Calculated properties

GGA-PBE gives FeNi2B3 (C2/m) a net magnetization of 0.11 μB/atom.

GGA-PBEsol predicts that the (010) surface of Fe2Co (Fmmm) (6.0 Å film) has a net magnetization of 2.31 μB/atom.

GGA-PBEsol predicts that the (100) surface of Co3Cu (I4/mmm) (5.2 Å slab) has a net magnetization of 1.29 μB/atom.

GGA-PBE predicts that the (110) surface of inverse Heusler Mn2RuSi (F-43m) (4.0 Å slab) has a net magnetization of 1.57 μB/atom.

AM05 gives HfVO4 (Pc) a net magnetization of 0.17 μB/atom.

GGA-PBEsol predicts that the (110) surface of Fe3Ni2 (C2/m) (3.8 Å film) has a net magnetization of 1.98 μB/atom.

GGA-PBEsol gives the (100) surface of FePdNi2 (I4/mmm) (3.6 Å film) a net magnetization of 1.20 μB/atom.

r²SCAN predicts that the (001) surface of beta-FeB (7.9 Å slab) has a net magnetization of 1.05 μB/atom.

r²SCAN+rVV10 predicts that Mn2CoIrSi2 (Pmc21) has a net magnetization of 1.22 μB/atom.

r²SCAN gives Na2LiNi3O6 (P-1) a net magnetization of 0.25 μB/atom.

GGA-PBE predicts that a (001) film of Fe4Ni (~7 Å thick, outermost Fe replaced by Ru) has a net magnetization of 1.38 μB/atom.

GGA-PBEsol gives the (110) surface of CoMn (Pm-3m) (9.9 Å film) a net magnetization of 1.98 μB/atom.

GGA-PBEsol gives the (110) surface of B2 CoFe (Pm-3m) (7.9 Å film) a net magnetization of 2.22 μB/atom.

LDA gives the (111) surface of TiAg3 (Pm-3m) (7.1 Å slab) a net magnetization of 0.46 μB/atom.

rev-vdW-DF2 predicts that a sheet of FeBiSbTe4 (R3m) (1 layer) has a net magnetization of 0.56 μB/atom.

GGA-PBEsol predicts that a (0001) film of Ni (~10 Å thick, outermost Ni replaced by Cu) has a net magnetization of 0.32 μB/atom.

GGA-PBEsol predicts that the (100) surface of RhCuF8 (Imm2) (9.3 Å slab) has a net magnetization of 0.33 μB/atom.

LDA predicts that the (110) surface of Co2Cu2Al (Imm2) (6.2 Å slab) has a net magnetization of 0.53 μB/atom.

GGA-PBEsol gives FeCo2NiB2 (Cm) a net magnetization of 0.60 μB/atom.

GGA-PBE gives the (110) surface of MoOS (F-43m) (5.9 Å slab) (remark: doubtful: the cells may differ in a second way, such as a distortion that only some of them made, so their differences needn't come from the stated change) a net magnetization of 0.56 μB/atom.

In the lab, Fe2AlB2 (Cmmm) shows a saturation moment per atom of 0.5 μB (orthorhombic AlFe2B2 type, powder, SQUID magnetometry). SCAN gives Fe2AlB2 MAB phase a net magnetization of 0.58 μB/atom.

GGA-PBE predicts that the (100) surface of Cu2Sb-type MnAlGe (P4/nmm) (5.8 Å film) has a net magnetization of 0.91 μB/atom.

vdW-DF2 predicts that a (100) film of TiSe (about 10 Å thick, with B for the outermost Se) has a net magnetization of 0.10 μB/atom.

GGA-PBEsol gives the (100) surface of FeCoB2 (Pmn21) (9.0 Å slab) a net magnetization of 0.28 μB/atom.